Within r2SCAN meta-GGA, Fe4Al3Si (I4/mmm, no. 139) is found to have an E_form of -0.19 eV/atom.
Within r2SCAN meta-GGA, Fe5GaGe2 (I4/mmm, no. 139) is found to have a B0 of 134 GPa.
Experimentally, AgTaS3 (Cmcm) has a volume of 18.39 Å³/atom (diffraction). Within r2SCAN meta-GGA, AgTaS3 (Cmcm, no. 63) is found to have a volume per atom of 18.6 Å^3/atom.
Mg2CdTe3 (Cc) was studied in r²SCANh, where its volume per atom equals 34.1 Å^3/atom.
Within r2SCAN meta-GGA, Sr4Sn3O10 (Pbca, no. 61) is found to have a net magnetization of 0.00 μB per atom.
Within r²SCAN+D4, As2Te (P-3m1, no. 164) is found to have a shear modulus of 25 GPa and a Young's modulus E of 62 GPa.
GdCrTeO6 (P-31c) was studied in HSE06 hybrid DFT, where its calculated direct gap Eg^dir equals 4.57 eV and its calculated band-gap energy (incl. SOC) equals 4.53 eV.
PtGe2 (Cmce) (face: (1 1 1)) was studied in RPBE (remark: on (111)), where its DFT-RPBE potential of zero charge (pzc) equals -0.30 V and its Cdl (RPBE) equals 15.7 μF/cm².
Within r2SCAN meta-GGA, Zr6CoAs2 (P-62m, no. 189) is found to have an E_form of -0.78 eV/atom.
The neutral copper vacancy (VCu) in CsLu3Cu2Te6 (P-3m1, no. 164) (in the copper-rich limit) was studied in r²SCAN+rVV10, where its E_form equals -0.49 eV.
Ba2Y2O5 (C2/m, no. 12) was studied in r2SCAN meta-GGA, where its density equals 5.66 g/cm^3, its formation energy with respect to competing phases equals 56 meV atom⁻¹ and its atomisation energy per atom equals 6.29 eV/atom.
Cu2CoO4 (Fd-3m) was studied in r²SCAN+U, where its maximum local magnetic moment equals 2.28 μ_B, its spontaneous magnetization equals 0.17 T, its modulus of the electron spin polarization P(EF) equals 12 % and its ferromagnetic stabilization energy relative to the lowest competing magnetic order equals -107 meV per magnetic atom.
Sc5Se4S (I4/m) was studied in r2SCAN meta-GGA, where its volume per atom equals 19.9 Å^3/atom.
SnTa2O6 (C2/c) was studied in HSE06 hybrid DFT, where its net magnetization equals 0.00 μB per atom.
KGa(SO4)2 (C2/m) was studied in HSE06 hybrid DFT, where its calculated band-gap energy equals 6.77 eV.
A neutral La vacancy in La2Mg5Ag5 (Pmmm) (La-rich) was studied in r2SCAN meta-GGA, where its E_form equals 2.97 eV.
Bi2Al4O9 (Pbam, no. 55) (element: Al) was studied in r²SCAN, initial state alone, where its site-averaged Al 2p3/2 BE (initial-state approximation) equals 69.53 eV and its site-to-site spread (max − min) of Al 2p3/2 binding energies in the initial-state approximation equals 0.50 eV.
Within r2SCAN meta-GGA, CaCu4Zn8 (I4/mmm, no. 139) is found to have a volume per atom of 14.4 Å^3/atom.
Within HSE06 hybrid DFT, RbSn3As3 (Pnma, no. 62) is found to have a net magnetization of 0.00 μB per atom.
Within r2SCAN meta-GGA, the (001) surface of Li5Ir3 (Fmmm) (remark: perhaps lowered by a distortion) is found to have a surface energy γ of 0.78 J/m².
Within r²SCAN+rVV10, Zr9Co7In14 (Fm-3m, no. 225) is found to have a maximum local magnetic moment of 1.77 μ_B, a spontaneous magnetization of 0.05 T, a modulus of the electron spin polarization P(EF) of 14 % and a ferromagnetic stabilization energy relative to the lowest competing magnetic order of 9 meV per magnetic atom.
W2N3 (Cm, no. 8) was studied in r²SCAN+rVV10, where its E_form equals -0.62 eV/atom.
Within the study of adsorption in HSE06+D4 (starting from r²SCAN+rVV10's structures), LaSbS3 (001) (Pnma, no. 62) (slab: large) is found to have a HSE06+D4 adsorption energy of hydrogen of 0.68 eV.
NiFeGaO4 (Imma) was studied in r2SCAN meta-GGA, where its density equals 5.79 g/cm^3, its formation energy with respect to competing phases equals 14 meV atom⁻¹ and its atomisation energy per atom equals 5.07 eV/atom.
ordered Hf0.5Ti1.5Sb (I4mm, no. 107) was studied in r2SCAN meta-GGA, where its E_form equals -0.55 eV/atom.
The (010) surface of ZnAlSbTe (Pmm2) was studied in r²SCAN+rVV10 (remark: from the mean of two faces 0.4 eV apart), where its ionization potential (semilocal DFT) equals 4.94 eV and its E_vac − E_CBM (semilocal DFT) equals 3.88 eV.
Within r2SCAN meta-GGA, the (101) surface of ZrPt2Si2 (I4/mmm) (remark: perhaps lowered by a distortion) is found to have a surface energy γ of 1.34 J/m².
Dy4Sb3Se (Cmmm) was studied in r2SCAN meta-GGA, where its density equals 8.07 g/cm^3, its formation energy with respect to competing phases equals 5 meV atom⁻¹ and its DOS at the Fermi level equals 0.23 per eV per atom.
Zr2Ni2Si3 (010) (Cmcm, no. 63) was studied in r2SCAN meta-GGA (remark: on (010), with the saddle 0.30 eV below the gas), where its DFT-r2SCAN reaction barrier for H2O dissociation starting from the free molecule and clean surface equals 0.00 eV.
Zr5CuPb3 (P6_3/mcm, no. 193) was studied in r²SCAN+rVV10, where its net magnetization equals 0.00 μB per atom.
An interstitial helium atom (He_i) in PbZr2O2 (I4/mmm, no. 139) was studied in r2SCAN meta-GGA, where its net spin moment change of the simulation cell after inserting one helium atom equals 0.00 μ_B.
Cu16CdFe7Sn8Se32 (I-42m, no. 121) was studied in r2SCAN meta-GGA, where its calculated band-gap energy equals 0.36 eV.